compound  symmetry  case  functional  remark  IP [eV]  lab value
B1 MgO  -  (110) face, film 14.9 angstroms in thickness  DFT (r2SCAN)  -  4.83  MgO (Fm-3m): ionisation energy 6.7 eV (MIES)
Li9Bi2Sb  Immm, #71  (001) face, film 14.0 angstroms in thickness  DFT (PBEsol)  -  3.88  -
hexagonal-diamond Ge  P63/mmc, #194  (11-20) face, 10.0 Å layer with hydrogen surface passivation  DFT (PBEsol)  -  4.46  -
Ba2S3  I41md  (110) surface, 6.2 Å film  optB88-vdW  -  4.09  -
Ga3PAs2  P3m1, #156  (11-20) face, film 5.9 angstroms in thickness  DFT (PBEsol)  -  5.13  -
MoSeTe  R3m  sheet, 2 layers  PBE+D3(BJ)  doubtful  5.36  -
Ga3AlIn2N6  P31m, #157  (10-10) face, film 4.9 angstroms in thickness  HSE06@PBE  -  5.97  -
3R-MoS2  R3m, #160  two-dimensional structure, number of layers: 2  PBE+D3(BJ)  doubtful  5.41  MoS2 (2H monolayer, P63/mmc): ionisation energy 6.02 eV (monolayer, UPS)